Calculated properties

wurtz-stannite CdCu₂SiS₄ (-0.75% uniaxial deformation along [010]) was studied in LDA, where its calculated lowest direct bandgap equals 0.963 eV. As measured, unstrained CdCu2SiS4 (orthorhombic, Pmn21) has a band gap of 2.45 eV.
Within GLLB-SC, AlSb (space group F-43m) (+2% biaxial strain in the (111) plane) is found to have a calculated lowest direct bandgap of 2.060 eV. As measured, unstrained AlSb (zincblende, F-43m) has a smallest direct gap of 2.3 eV (0 K, at zone centre).
Within evGW0@r2SCAN, α-SnS (space group Pnma) (+2% biaxial strain in the (100) plane) (remark: doubtful: the result may owe much to the strain of another method's geometry) is found to have a calculated lowest direct bandgap of 1.851 eV. In the lab, unstrained SnS (orthorhombic, Pnma) shows a smallest direct gap of 1.3 eV.
Bi₂OS₂ (space group P4/nmm) (+2% equibiaxial strain in (001)) was studied in DSH+SOC, where its calculated lowest direct bandgap equals 0.672 eV. As measured, unstrained Bi2OS2 (tetragonal layered, CeOBiS2 type, P4/nmm) has a band gap of 0.99 eV (powder, diffuse reflectance).
Sn4GeS5 (space group I4) was studied in WC, where its calculated lowest direct bandgap equals 0.582 eV.
Within HSE06, LiLuPdSn (space group F-43m) is found to have a calculated lowest direct bandgap of 1.073 eV.
BaSeI (space group Immm) was studied in HSE06, where its calculated lowest direct bandgap equals 3.159 eV.
Within mBJ, Mg2CdZnSe4 (space group R3m) is found to have a calculated lowest direct bandgap of 2.579 eV.
SrHfNb₂O₈ (strontium hafnium niobium oxide) (space group P-3m1) was studied in DD-r2SCANH, where its calculated lowest direct bandgap equals 7.434 eV.
Within r2SCAN0, 1T-HfSe2 (space group P-3m1) (-2.4% biaxial strain in the (0001) plane) is found to have a calculated lowest direct bandgap of 3.024 eV. Experimentally, unstrained HfSe2 (1T, P-3m1) has a smallest direct gap of 2.02 eV (reflectivity).
Cd₂HfO₄ (cadmium hafnium oxide) (space group C2/m) was studied in optB88-vdW, where its calculated lowest direct bandgap equals 1.748 eV.
GaIn₃Se₃S (space group R3m) (+4.5% shear deformation between [1-100] and [0001]) was studied in r2SCAN+D3(BJ), where its calculated lowest direct bandgap equals 0.904 eV.
Within PBEsol, MgCd3Zn3S7 (space group R3m) is found to have a calculated lowest direct bandgap of 1.416 eV.
NaInSe₂ (sodium indium selenide) (space group I-42d) was studied in HSE06, where its calculated lowest direct bandgap equals 2.408 eV.
nitrosyl chloride (space group P2₁/c) (under 6 GPa) was studied in HSE06+D3(BJ) (remark: doubtful: it relaxed to a cell whose proportions differ from the given one's by over 8%), where its calculated lowest direct bandgap equals 3.060 eV.
SbScF6 (space group R-3) was studied in EV93, where its calculated lowest direct bandgap equals 4.420 eV.
Sc₂In₃N₅ (scandium indium nitride) (space group Imm2) was studied in HSE06, where its calculated lowest direct bandgap equals 1.944 eV.
AlIn₂P₂As (space group P3m1) (-4.5% equibiaxial strain in (0001)) was studied in HSE06, where its calculated lowest direct bandgap equals 1.763 eV.
cubic BAs (space group F-43m) (+0.8% uniaxial strain along [110]) was studied in DD-RSH-CAM, where its calculated lowest direct bandgap equals 4.024 eV. Experimentally, unstrained BAs (zinc blende, F-43m) has a smallest direct gap of 4.12 eV (300 K, spectroscopic ellipsometry).
Pb₃CdTe₄ (lead cadmium telluride) (space group P4/mmm) was studied in HSE06 (remark: doubtful: the gap is so narrow that the bands may be crossed or inverted), where its calculated lowest direct bandgap equals 1.128 eV.
Within DD-r2SCANH+SOC, lanthanum niobate (space group I4₁/a) is found to have a calculated lowest direct bandgap of 6.794 eV. In the lab, LaNbO4 (monoclinic fergusonite, C2/c) shows a band gap of 4.35 eV (powder, UV-vis diffuse reflectance).
Within HSE06, CdO (space group F-43m) (at 3 GPa) is found to have a calculated lowest direct bandgap of 1.006 eV. Experiment gives CdO (rocksalt, Fm-3m) at ambient pressure a smallest direct gap of 2.3 eV (optical band gap).
Within HISS, MgCd₂Hg₂Se₅ (magnesium cadmium mercury selenide) (space group I-4m2) (-2.4% uniaxial deformation along [110]) is found to have a calculated lowest direct bandgap of 1.247 eV, an E(ε) − E(0) of 1.417 meV atom⁻¹ and a uniaxial stress (+ tensile, − compressive) of -0.647 GPa.
scheelite-type barium molybdate (space group I4₁/a) (+2.4% uniaxial deformation along [100]) was studied in DD-r2SCANH, where its calculated lowest direct bandgap equals 7.002 eV. In experiments on unstrained BaMoO4 (scheelite, I41/a), the optical gap is 4.5 eV (powder, ball-milled 5 h at 500 rpm, crystallite size 24 nm, UV-Vis absorption).